Relaxed structures from a DFT study of 2H-MoSe2 (P63/mmc) with N on 1% of the Se sites (3.2×10²⁰ cm⁻³); bulk layered crystal, periodic array of neutral dopants, at the undoped r2SCAN+rVV10 lattice

They can include metastable forms, forms that only their symmetry keeps from distorting, and reference structures, such as a clean host or a free molecule. Many lattices were held, and may come from another functional.

A doped cell (50 Mo, 1 N and 99 Se atoms, net moment 0.8 μB), relaxed in r2SCAN+rVV10 on the undoped crystal's lattice:
150
Lattice="0 0 -13.0926 8.2634 -14.3126 0 -16.5267 0 0" pbc="T T T"
Se -6.606 -13.361 -11.466
Se -3.309 -13.356 -11.473
Se 0 -13.356 -11.477
Se 3.309 -13.356 -11.473
Se 6.606 -13.361 -11.466
Se -8.263 -10.49 -11.466
Se -4.96 -10.497 -11.47
Se -1.654 -10.495 -11.475
Se 1.654 -10.495 -11.475
Se 4.96 -10.497 -11.47
Se -9.916 -7.637 -11.473
Se -6.61 -7.637 -11.473
Se -3.305 -7.635 -11.475
Se 0 -7.633 -11.478
Se 3.305 -7.635 -11.475
Se -11.571 -4.772 -11.477
Se -8.263 -4.773 -11.478
Se -4.956 -4.772 -11.477
Se -1.651 -4.77 -11.475
Se 1.651 -4.77 -11.475
Se -13.225 -1.907 -11.473
Se -9.918 -1.907 -11.478
Se -6.609 -1.907 -11.478
Se -3.302 -1.907 -11.473
Se 0 -1.906 -11.47
Mo -8.263 -12.404 -9.816
Mo -4.959 -12.403 -9.807
Mo -1.653 -12.404 -9.815
Mo 1.653 -12.404 -9.815
Mo 4.959 -12.403 -9.807
Mo -9.916 -9.543 -9.807
Mo -6.61 -9.543 -9.807
Mo -3.306 -9.542 -9.812
Mo 0 -9.541 -9.816
Mo 3.306 -9.542 -9.812
Mo -11.569 -6.68 -9.815
Mo -8.263 -6.68 -9.815
Mo -4.958 -6.68 -9.815
Mo -1.652 -6.679 -9.816
Mo 1.652 -6.679 -9.816
Mo -13.222 -3.816 -9.815
Mo -9.917 -3.817 -9.819
Mo -6.61 -3.817 -9.819
Mo -3.305 -3.816 -9.815
Mo 0 -3.816 -9.812
Mo -14.875 -0.954 -9.807
Mo -11.57 -0.954 -9.815
Mo -8.263 -0.953 -9.819
Mo -4.957 -0.954 -9.815
Mo -1.652 -0.954 -9.807
Se -3.305 -13.358 -8.152
Se 0 -13.358 -8.157
Se 3.305 -13.358 -8.152
Se -1.652 -10.495 -8.155
Se 1.652 -10.495 -8.155
Se -9.916 -7.633 -8.152
Se -6.61 -7.633 -8.152
Se -3.304 -7.633 -8.155
Se 0 -7.633 -8.157
Se 3.304 -7.633 -8.155
Se -11.569 -4.771 -8.157
Se -8.263 -4.77 -8.158
Se -4.958 -4.771 -8.157
Se -1.653 -4.772 -8.155
Se 1.653 -4.772 -8.155
Se -13.221 -1.909 -8.152
Se -9.916 -1.909 -8.158
Se -6.611 -1.909 -8.158
Se -3.306 -1.909 -8.152
Se -6.616 -13.355 -8.148
Se 6.616 -13.355 -8.148
Se -8.263 -10.503 -8.148
Se -4.958 -10.496 -8.148
Se 4.958 -10.496 -8.148
Se 0 -1.909 -8.148
Se -9.917 -3.817 -4.951
Se -6.609 -3.817 -4.951
Se -8.263 -0.953 -4.951
Se -5.034 -12.409 -4.918
Se -1.667 -12.403 -4.945
Se 1.667 -12.403 -4.945
Se 5.034 -12.409 -4.918
Se -9.874 -9.605 -4.918
Se -6.652 -9.605 -4.918
Se -3.318 -9.549 -4.943
Se 0 -9.543 -4.943
Se 3.318 -9.549 -4.943
Se -11.562 -6.692 -4.945
Se -8.263 -6.694 -4.946
Se -4.964 -6.692 -4.945
Se -1.654 -6.679 -4.943
Se 1.654 -6.679 -4.943
Se -13.229 -3.805 -4.945
Se -3.298 -3.805 -4.945
Se 0 -3.803 -4.943
Se -14.908 -0.886 -4.918
Se -11.581 -0.947 -4.946
Se -4.945 -0.947 -4.946
Se -1.619 -0.886 -4.918
N -8.263 -12.404 -4.162
Mo -3.319 -13.359 -3.283
Mo 0 -13.357 -3.291
Mo 3.319 -13.359 -3.283
Mo -4.964 -10.5 -3.273
Mo -1.658 -10.495 -3.286
Mo 1.658 -10.495 -3.286
Mo 4.964 -10.5 -3.273
Mo -9.909 -7.645 -3.283
Mo -6.618 -7.645 -3.283
Mo -3.308 -7.638 -3.286
Mo 0 -7.633 -3.285
Mo 3.308 -7.638 -3.286
Mo -11.57 -4.772 -3.291
Mo -8.263 -4.776 -3.292
Mo -4.957 -4.772 -3.291
Mo -1.65 -4.766 -3.286
Mo 1.65 -4.766 -3.286
Mo -13.228 -1.896 -3.283
Mo -9.92 -1.906 -3.292
Mo -6.607 -1.906 -3.292
Mo -3.299 -1.896 -3.283
Mo 0 -1.901 -3.273
Mo -6.733 -13.288 -3.226
Mo 6.733 -13.288 -3.226
Mo -8.263 -10.638 -3.226
Se -4.97 -12.409 -1.617
Se -1.656 -12.406 -1.631
Se 1.656 -12.406 -1.631
Se 4.97 -12.409 -1.617
Se -9.906 -9.549 -1.617
Se -6.621 -9.549 -1.617
Se -3.306 -9.542 -1.619
Se 0 -9.544 -1.627
Se 3.306 -9.542 -1.619
Se -11.566 -6.682 -1.631
Se -8.263 -6.681 -1.629
Se -4.961 -6.682 -1.631
Se -1.654 -6.678 -1.627
Se 1.654 -6.678 -1.627
Se -13.222 -3.813 -1.631
Se -9.916 -3.817 -1.634
Se -6.61 -3.817 -1.634
Se -3.305 -3.813 -1.631
Se 0 -3.816 -1.619
Se -11.57 -0.953 -1.629
Se -8.263 -0.954 -1.634
Se -4.956 -0.953 -1.629
Se -14.876 -0.942 -1.617
Se -1.651 -0.942 -1.617
Se -8.263 -12.404 -1.378
